Task: estimate the PET-OMat-S (machine-learned potential) result for zinc-blende GaN.
Answer: longitudinal wave speed cL in a polycrystal 7.204 km s⁻¹, transverse sound velocity vt of the polycrystalline aggregate 4.233 km s⁻¹ and Debye temperature derived from elastic moduli 614.4 K
As measured, GaN (P63mc) has a longitudinal speed of sound of 7.8 km/s (from the single-crystal elastic constants) and a transverse speed of sound of 4.444 km/s (single crystal, average of measured single-crystal elastic constants). As measured, GaN (wurtzite, P63mc) has a Debye temperature of 600 K.

Q: What does DFT (PBEsol) give for B3 AlP?
A: The longitudinal wave speed cL in a polycrystal is 7.933 km s⁻¹, the transverse sound velocity vt of the polycrystalline aggregate is 4.424 km s⁻¹ and the Debye temperature derived from elastic moduli is 536.3 K.
Experimentally, it has a Debye temperature of 687 K (300 K).

Q: What does DFT (r2SCAN) give for zinc-blende SiGe (F-43m)?
A: The longitudinal wave speed cL in a polycrystal is 6.573 km s⁻¹, the transverse sound velocity vt of the polycrystalline aggregate is 4.035 km s⁻¹ and the Debye temperature derived from elastic moduli is 478.2 K.

Q: What does DFT (r2SCAN) give for Al3In3SbAs4P (Cm)?
A: The longitudinal wave speed cL in a polycrystal is 4.884 km s⁻¹, the transverse sound velocity vt of the polycrystalline aggregate is 2.732 km s⁻¹ and the Debye temperature derived from elastic moduli is 305.3 K.

Q: What does PET-MAD-S 1.6+D3(BJ) (machine-learned potential) give for triclinic As1 Ga2 In2 P1 Sb2 (P1, no. 1)?
A: The longitudinal wave speed cL in a polycrystal is 4.185 km s⁻¹, the transverse sound velocity vt of the polycrystalline aggregate is 2.344 km s⁻¹ and the Debye temperature derived from elastic moduli is 258.3 K.

Q: What does DFT (PBE) give for diamond cubic Si?
A: The longitudinal wave speed cL in a polycrystal is 8.683 km s⁻¹, the transverse sound velocity vt of the polycrystalline aggregate is 5.228 km s⁻¹ and the Debye temperature derived from elastic moduli is 629.4 K.
When it is measured, the longitudinal speed of sound is 9.04 km/s, the transverse speed of sound is 5.84 km/s (approximate, anisotropic) and the Debye temperature is 645 K (single crystal, 280 K).

Task: estimate the GFN1-xTB (tight binding) result for diamond-cubic Ge (Fd-3m, no. 227).
Answer: longitudinal wave speed cL in a polycrystal 4.768 km s⁻¹, transverse sound velocity vt of the polycrystalline aggregate 2.550 km s⁻¹ and Debye temperature derived from elastic moduli 292.4 K
As measured, it has a longitudinal speed of sound of 5400 m/s, or 5.4 km/s, a transverse speed of sound of 3.18 km/s (298 K, quasi-isotropic) and a Debye temperature of 360 K (diamond type).

Q: What does MACE-MPA-0 (machine-learned potential) give for cubic perovskite BaNbO3 (Pm-3m, no. 221)?
A: The longitudinal wave speed cL in a polycrystal is 6.240 km s⁻¹, the transverse sound velocity vt of the polycrystalline aggregate is 3.326 km s⁻¹ and the Debye temperature derived from elastic moduli is 455.8 K.

Q: What does DFT (LDA) give for rhombohedral Al1 Ga2 In1 S6 (R3, no. 146)?
A: The longitudinal wave speed cL in a polycrystal is 5.881 km s⁻¹, the transverse sound velocity vt of the polycrystalline aggregate is 2.899 km s⁻¹ and the Debye temperature derived from elastic moduli is 367.6 K.

Q: What does DFT (PBE) give for rhombohedral Ge1 Mg2 O6 Si1 (R3, no. 146)?
A: The longitudinal wave speed cL in a polycrystal is 8.616 km s⁻¹, the transverse sound velocity vt of the polycrystalline aggregate is 4.958 km s⁻¹ and the Debye temperature derived from elastic moduli is 772.7 K.

Q: What does PET-MAD-S 1.6 (machine-learned potential) give for rock-salt HfN?
A: The longitudinal wave speed cL in a polycrystal is 5.432 km s⁻¹, the transverse sound velocity vt of the polycrystalline aggregate is 3.079 km s⁻¹ and the Debye temperature derived from elastic moduli is 450.0 K.
As measured, it has a Debye temperature of 421 K (B1, calorimetric, computed per mole of metal atoms only, low-temperature specific heat).

Task: estimate the DFT (PBEsol) result for Si3Ge3N8 (C2).
Answer: longitudinal wave speed cL in a polycrystal 9.113 km s⁻¹, transverse sound velocity vt of the polycrystalline aggregate 5.089 km s⁻¹ and Debye temperature derived from elastic moduli 772.2 K